Calculated properties

## La$_{2}$PdHgSb$_{2}$O$_{2}$ (P$\bar{4}$m2)
MACE-MPA-0 (machine-learned potential) results
cell volume per atom: 22 Å^3/atom

## MoPt$_{5}$ (P4/mmm)
PBEsol results
cell volume per atom: 15 Å^3/atom

## In2Ga3AlAs6 (C222), -1.5% biaxial strain in the (001) plane
PET-MAD-S 1.6 (machine-learned potential) results
cell volume per atom: 24 Å^3/atom

## MoZrCN (P4mm)
r²SCAN results
cell volume per atom: 11 Å^3/atom

## Ti$_{3}$Cu$_{4}$ (I4/mmm), ε_[110] = -0.75%, uniaxial
EAM (force field) results
remark: doubtful: it relaxed to a cell whose proportions differ from the given one's by over 8%
cell volume per atom: 14 Å^3/atom
experiment: unstrained Ti3Cu4 (I4/mmm): volume 13.86 Å³/atom (diffraction)

## FeCoSe$_{3}$ (Cmc2$_{1}$)
PBEsol results
cell volume per atom: 15 Å^3/atom

## ε-Bi$_{2}$O$_{3}$, ε$_{biax}$ = -2.4% in the (001) plane
PBEsol results
cell volume per atom: 17 Å^3/atom
experiment: unstrained Bi2O3 (Pccn): volume 17.62 Å³/atom (293 K, diffraction)

## La$_{3}$IrNi$_{2}$Pb$_{3}$ (P$\bar{6}$2m), ε$_{biax}$ = -1.5% in the (0001) plane
PBEsol results
cell volume per atom: 22 Å^3/atom

## Nb$_{3}$Al (P4/mmm)
r²SCAN results
cell volume per atom: 17 Å^3/atom

## CCl$_{3}$F$_{3}$Ge (C2/m), ε_[100] = +2%, uniaxial
r2SCAN+rVV10+SOC results
cell volume per atom: 21 Å^3/atom

## Nb$_{2}$CoIrNi$_{8}$ (P$\bar{4}$m2)
PBEsol results
cell volume per atom: 12 Å^3/atom

## BeCuGaSe$_{3}$ (Cm), ordered, space group Cm, 57% unlike pairs
HSE06 results
cell volume per atom: 20 Å^3/atom